DFT results

1. wurtzite indium mononitride (space group P6₃mc), -0.75% biaxial strain in the (11-20) plane: DFT (PBEsol) lattice constant a 3.525 Å, lattice constant c 5.673 Å, density 6.957 g/cm³, mean distance to the nearest neighbour 2.151 Å, shortest distance from In to its first shell of neighbours 2.151 Å, longest distance from In to its first shell of neighbours 2.159 Å; vs experimental value: unstrained InN (P63mc): density 6.88 g/cm³; unstrained InN (hexagonal, P63mc): a = 3.54, c = 5.704 Å
2. rocksalt rubidium hydride: SevenNet-0 (machine-learned potential) volume 28 Å³/atom; vs experimental value: volume 27.50 Å³/atom (diffraction)
3. SnPBr (space group P3m1): rVV10 volume 28 Å³/atom
4. Fe2CoNi (space group P3m1): DFT (PBE) lattice constant a 2.505 Å, lattice constant c 8.361 Å, density 8.382 g/cm³, mean distance to the nearest neighbour 2.499 Å
5. Zn₆TiSrGe₃ (space group P6̄): DFT (PBE) density of states within about 0.4 eV of the Fermi level 0.353 states/eV per atom
6. Zr₂S₃Se, 2D form: DFT (PBE) electron affinity 5.3 eV
7. PtVSi (space group F4̄3m), on the lattice of TaPtSi: DFT (PBE) net magnetic moment 0.3 μB/atom
8. Sr2MgGe2O7 (space group P-421m), +1% uniaxial strain along [001], other dimensions held: DFT (PBEsol) (remark: doubtful) hole mass (harmonic mean over directions) 5.662 m_e
9. In₃As₂Sb (space group I4̄m2): DFT-LDA volume 30 Å³/atom
10. InScSiGeO₇ (space group P1): r2SCAN+D3(BJ)-ATM hole mass (harmonic mean over directions) 2.119 m_e
11. Cd₂K₄CS₂ (space group P4/mmm), at 0.5 GPa: DFT (PBE) density of states within about 0.2 eV of the Fermi level 0.500 states/eV per atom
12. Sn₄PbS₅ (space group I4/mmm): r2SCAN meta-GGA volume 25 Å³/atom